Computed values

| Compound | Symmetry | Case | Functional | Remark | Result | measured |
|---|---|---|---|---|---|---|
| WO2 (tungsten dioxide) | No. 136 | lattice fixed to that of SnO2 | PBEsol | - | mean nearest-neighbour (NN) spacing 2.013 angstrom; mean bond length between the W site and its 6 nearest neighbours 2.079 angstrom | - |
| wurtzite cadmium telluride | - | - | r²SCAN | without LO-TO splitting | highest optical phonon frequency at Γ 142 cm-1 | CdTe (F-43m): highest zone-centre phonon = 141 cm⁻¹ (Raman scattering) |
| rubidium copper selenide (Rb5CuSe3) | No. 189 | (11-20) biaxial strain, ε∥ = +3%, ε⊥ = 0 | r²SCAN | - | calculated lowest direct band-gap energy E_dir 0.598 eV | - |
| Rb2LiSbI6 | Fm-3m | - | PET-OMat-S (machine-learned potential) | - | formation energy -1.08 eV atom⁻¹ | - |
| nickel titanium antimonide (NiTiSb) | No. 216 | - | PET-OMat-S (machine-learned potential) | - | lowest zone-centre optic mode frequency (negative when imaginary) 203.6 cm-1 | - |
| potassium cobalt platinum fluoride (K2CoPtF6) | No. 123 | - | CHGNet 0.3.0 (machine-learned potential) | without LO-TO splitting | highest optical phonon frequency at Γ 363 cm-1 | - |
| ZnSiN2 | P3m1 | +2.4% biaxial strain in the (0001) plane | PBE0@PBE | - | calculated E_gap 2.68 eV | - |
| intermetallic Mn2IrCo | No. 12 | P = 7.5 GPa | PBEsol | not the ground state | mean atomic volume 11.0 Å^3/atom | - |
| niobium ruthenium silicide (NbRuSi) | No. 216 | lattice fixed to that of VRuSi | PBEsol | - | mean nearest-neighbour (NN) spacing 2.449 angstrom; mean bond length between the Nb site and its 4 nearest neighbours 2.449 angstrom | - |
| TaRe | Cmmm | - | LDA | - | mean atomic volume 15.6 Å^3/atom | - |
| GaTe (gallium(II) telluride) | - | 2D sheet, uniaxially strained in-plane by +1.5%, normal to a shortest lattice vector | r²SCAN | - | directionally averaged hole effective mass (harmonic mean) 1.594 m₀; strain energy per atom 1.433 meV per atom; 2D uniaxial stress σ (positive in tension) 0.936 N/m | - |
| Al4SbAs3 | P-43m | - | SCAN | - | CBM effective mass 0.17 m₀ | - |